As measured, ZnS0.2Se0.8 (P63mc) has a band gap of 2.84 eV (nanostructure, UV-vis absorption edge).
Task: estimate the r2SCAN+rVV10 result for Zn5Se4S (R3m).
Answer: calculated E_gap 1.90 eV

Measurements on AlKO2 (Pbca) find a formation enthalpy of -1141 kJ/mol (298 K).
Q: What does r2SCAN meta-GGA give for cubic AlKO2?
A: The formation energy from the elements is -2.75 eV per atom.

Q: What does r2SCAN meta-GGA give for Sn11GaMn12Zr2 (P-6m2)?
A: The D_calc is 7.61 g/cm3, the decomposition energy ΔEd (compound minus competing phases) is 12 meV per atom, the cohesive energy Ec is 3.57 eV per atom and the DOS at EF is 0.62 per eV per atom.

Q: What does TASK give for K3TeCl (P21/m)?
A: The calculated difference between the minimum direct gap and the fundamental gap with the TASK functional is 0.00 eV.

Q: What does r2SCAN meta-GGA give for Mn2CeSi2 (I4/mmm)?
A: The D_calc is 5.71 g/cm3, the decomposition energy ΔEd (compound minus competing phases) is -67 meV per atom, the cohesive energy Ec is 4.56 eV per atom and the DOS at EF is 0.81 per eV per atom.

Q: What does r2SCAN meta-GGA give for RhZn7 (Fm-3m)?
A: The D_calc is 8.49 g/cm3, the decomposition energy ΔEd (compound minus competing phases) is 45 meV per atom, the cohesive energy Ec is 2.15 eV per atom and the DOS at EF is 0.31 per eV per atom.

Task: estimate the r2SCAN+rVV10 result for BaKI3 (R3c).
Answer: D_calc 3.64 g/cm3, decomposition energy ΔEd (compound minus competing phases) 73 meV per atom and cohesive energy Ec 3.36 eV per atom

Q: What does r2SCAN meta-GGA give for GaCoMg (Cmcm)?
A: The shear modulus of elasticity is 67 GPa and the E is 166 GPa.

In experiments on CoAs3 (Im-3), the volume is 17.20 Å³/atom (diffraction).
Q: What does r2SCAN+rVV10 give for skutterudite CoAs3 (Im-3)?
A: The mean atomic volume is 17.0 Å³/atom.

Q: What does r2SCAN+rVV10 give for Sm4InS2 (Cmcm)?
A: The mean atomic volume is 26.7 Å³/atom.

Q: What does r2SCAN meta-GGA give for RuInO4 (P21/c)?
A: The highest magnetic moment on any atom is 1.43 Bohr magnetons, the μ_0M_s is 0.00 T and the energy gain of the FM state over the most stable alternative spin configuration is -129 meV per magnetic atom.

In experiments on TaN (phase not stated), the formation enthalpy is -58.2 kcal/mol, or -1.26 eV/atom (298 K).
Q: What does r2SCAN meta-GGA give for theta-TaN (P-6m2)?
A: The formation energy from the elements is -1.34 eV per atom.

Task: estimate the diffusion Monte Carlo on cohesion (with LDA's fixed nodes, against r2SCAN+rVV10) result for PN5S3F2 (R3m).
Answer: diffusion Monte Carlo correction to the cohesive energy -0.19 eV per atom

When Ga2Te5 (I4/m) is measured, the density is 5.85 g/cm³ (tetragonal).
Task: estimate the r2SCAN+rVV10 result for Ga2Te5 (I4/m).
Answer: D_calc 5.85 g/cm3, decomposition energy ΔEd (compound minus competing phases) -16 meV per atom and cohesive energy Ec 2.92 eV per atom

Task: estimate the HSE06 hybrid DFT result for K2CoPt2S4 (C2/m).
Answer: highest magnetic moment on any atom 1.06 Bohr magnetons, μ_0M_s 0.00 T and energy gain of the FM state over the most stable alternative spin configuration -7 meV per magnetic atom

Task: estimate the r2SCAN+rVV10 result for Li2KSb (Pmmn).
Answer: D_calc 2.68 g/cm3, decomposition energy ΔEd (compound minus competing phases) -17 meV per atom and cohesive energy Ec 2.43 eV per atom

Task: estimate the HSE06 hybrid DFT result for AlGaCdSe4 (I-4).
Answer: calculated E_gap 2.67 eV

Q: What does r2SCAN meta-GGA give for the (100) facet of MnZn3S4 (P-4m2)?
A: The surface energy per unit area is 0.57 J/m².

Q: What does linear response in r2SCAN give for ScTi3N4 (R-3m)?
A: The e-ph coupling parameter λ from the r²SCAN meta-GGA is 0.61.

Task: estimate the r2SCAN+rVV10 result for Ba3P14 (P21/c).
Answer: net magnetic moment μ 0.00 μB/atom

Task: estimate the the RPA on formation and cohesion (on r2SCAN's orbitals) result for In8IrCa2 (P4/mmm) (remark: from fcc In).
Answer: RPA-calculated E_form -0.319 eV per atom

Task: estimate the r2SCAN meta-GGA result for the (10-14) facet of Fe5Si (P-3m1).
Answer: workfunction 4.12 eV

Task: estimate the r2SCAN+U result for Tl4Ni7P6O24 (Cm).
Answer: D_calc 5.96 g/cm3 and decomposition energy ΔEd (compound minus competing phases) 5 meV per atom

Q: What does HSE06 hybrid DFT give for NiLi5O4 (Aea2)?
A: The B (HSE06) is 87 GPa, the shear modulus calculated with the HSE06 hybrid functional is 54 GPa and the Young's modulus E from the HSE06 hybrid functional is 134 GPa.